* B2 FeAl(110) slab, slab thickness = 8.1 Å: PBE computed VBM–CBM gap 0.00 eV; vs experiment: bulk FeAl (Pm-3m): band gap = 0 eV (metallic, no gap)
* VGeSi in F222: MACE-MPA-0 (machine-learned potential) ΔH$_f$ -0.29 eV atom⁻¹
* monoclinic ordered Zr$_{0.5}$Hf$_{0.5}$O$_2$(010) slab in P2$_1$/m, monoclinic, slab thickness = 6.9 Å: PBEsol electron affinity (EA) 2.58 eV
* Si, N$_{Si}$ center, substituted fraction x = 1/32: PBE length of lattice vector a 5.392 Å, mean dopant–neighbour distance over the 4 closest atoms 2.012 Å, relative change in volume per atom -4.104 %
* monoclinic Co$_2$Ag$_2$Al$_3$(010) slab in Cm, monoclinic, slab thickness = 5.7 Å: PBE electronic DOS in a window of about ±0.2 eV centered on the Fermi energy 0.950 states/eV per atom
* NaYF$_4$, film, in (11$\bar{2}$0) orientation,, slab thickness ca. 8 Å, Miller indices {110} in the underlying cubic lattice, Sb substitution at the outermost Y positions: PBE electron affinity (EA) 1.64 eV
* layered hexagonal AlN in P63/mmc, (11-20) surface, 13.2 Å film: HSE06@PBE ionization potential 5.42 eV; vs experiment: AlN (P63mc): ionisation energy = 9.5 eV (air-exposed epitaxial film, unchanged after sputter and anneal, synchrotron ARUPS)
* BP, film, in (110) orientation,, thickness ~10 Å, N replacing the outermost P atoms: WC ionization potential 4.91 eV
* rhombohedral ordered Ga$_{0.2}$Al$_{0.8}$As$_{0.6}$Sb$_{0.4}$(11$\bar{2}$0) slab in R3m, rhombohedral, slab thickness = 4.2 Å: r2SCAN ionization potential 5.63 eV
* trigonal InBPAs(11$\bar{2}$0) slab in P3m1, trigonal, slab thickness = 5.6 Å: PBEsol+D3(BJ) (remark: doubtful: it includes the strain energy of another functional's geometry) γ$_{surf}$ 0.74 J/m²
* chalcopyrite AgGaS2 in I-42d, (110) surface, 4.0 Å film: LDA γ$_{surf}$ 0.48 J/m²
* WMoO6 in P4mm, neutral O vacancy (next to 1 Mo), 32-atom cell: PBEsol (remark: doubtful) total magnetization of the cell 0.444 Bohr magnetons, maximum spin magnetic moment on a single atom 0.152 Bohr magnetons
* W3Mo4 in C2/m: PET-MAD-S 1.6 (machine-learned potential) lowest optical-branch frequency at the BZ center (negative for an imaginary mode) 133.6 cm⁻¹
* rutile TiO2 in P42/mnm, (100) surface, 11.5 Å film: Buckingham (force field) γ$_{surf}$ 2.10 J/m²; vs experiment: TiO2 (rutile, P42/mnm): mean surface energy = 2.2 J/m² (calorimetry)
* zinc-blende GaP in F-43m, (110) surface, 15.6 Å film: PBE γ$_{surf}$ 0.75 J/m²; vs experiment: surface energy = 1.5 J/m² (single crystal, (110) face, indentation bend fracture)
* trigonal Cs$_5$RbCl$_6$ in P$\bar{3}$m1, trigonal, S$_{Cl}$ center (site 3 of 3), substituted fraction x = 1/18: r2SCAN+D4 (remark: doubtful: it includes the strain energy of another functional's geometry) substitution energy 3.63 eV
* orthorhombic Ga$_3$Sb$_2$P(010) slab in Imm2, orthorhombic, slab thickness = 12.5 Å: r2SCAN γ$_{surf}$ 0.56 J/m²
* tetragonal ScGaAlN$_3$ in I4mm, tetragonal, Hg$_{Al}$ center, -2% biaxial strain in the (001) plane, 1/5 doping: HSE06 computed max. energy gap near E$_F$ 1.244 eV, computed energy gap between occupied and unoccupied states 0.150 eV, maximum spin magnetic moment on a single atom 0.133 Bohr magnetons
* orthorhombic HfZr$_3$CN$_3$ in Pmmm, orthorhombic, neutral V$_{Hf}$ center, 32-atom supercell: r2SCAN electronic DOS in a window of about ±0.4 eV centered on the Fermi energy 0.226 states/eV per atom
* ZnAl6 in R-3m, Si substituting for Al (site 1 of 3), 1 in 24: PBE substitution energy 0.49 eV
* tetragonal RuNiAl$_2$ in P4/mmm, tetragonal, Pd$_{Ru}$ center, 25% Pd-doped: LDA electronic DOS in a window of about ±0.4 eV centered on the Fermi energy 0.335 states/eV per atom
* AuGaAl, film, in (110) orientation,, thickness ~11 Å, Sn replacing the outermost Al atoms: r2SCAN+rVV10 computed VBM–CBM gap 0.00 eV
* tetragonal NbC in I4/mmm, tetragonal, neutral C$_{i}$ center, 32-atom simulation cell, +1.6% equibiaxial strain parallel to (001): PBE greatest distance moved by any host atom 0.374 Å
* monoclinic GaBAsN in Cm, monoclinic: LDA (remark: doubtful: it includes the strain energy of another functional's geometry) ΔH$_f$ -0.27 eV atom⁻¹
* Fe3Co2Pd in P4/mmm: PBE total magnetic moment per atom 2.02 μB/atom
* monoclinic Nb$_3$Al$_8$ in C2/m, monoclinic: PBE mean separation ⟨d⟩ between niobium and its 12 closest neighbors 2.852 Å
* rhombohedral ordered In$_{0.5}$Al$_{0.5}$P$_{0.5}$As$_{0.5}$(11$\bar{2}$0) slab in R3m, rhombohedral, slab thickness = 4.1 Å: r2SCAN ionization potential 5.78 eV
* trigonal SnGe$_5$ in P3m1, trigonal, Mn$_{Sn}$ center, substituted fraction x = 1/4: LAK (remark: doubtful: it includes the strain energy of another functional's geometry) substitution energy 0.95 eV
* 2H-PbI$_2$, 2D sheet, 1L: RPBE electron affinity (EA) 3.54 eV
* monoclinic MgZn$_2$O$_3$(100) slab in C2, monoclinic, slab thickness = 14.5 Å: PBEsol γ$_{surf}$ 1.22 J/m²
* rhombohedral SrAg$_4$Sb$_2$ in R$\bar{3}$m, rhombohedral, Bi$_{Sb}$ center, substituted fraction x = 1/8: r2SCAN substitution energy 0.44 eV
* NiPSe3, sheet: PBE (remark: not the ground state) mean nearest-neighbor separation 2.296 Å, height difference Δz between the highest and lowest atoms 3.149 Å, length of lattice vector a 6.179 Å, average nearest-neighbor distance for selenium atoms 2.243 Å